DFT results

According to r²SCAN0, Li2CdGeS4 [Pmn21] has a computed band gap of 4.49 eV. In experiments on Li2CdGeS4 (Pmn21), the band gap is 3.15 eV.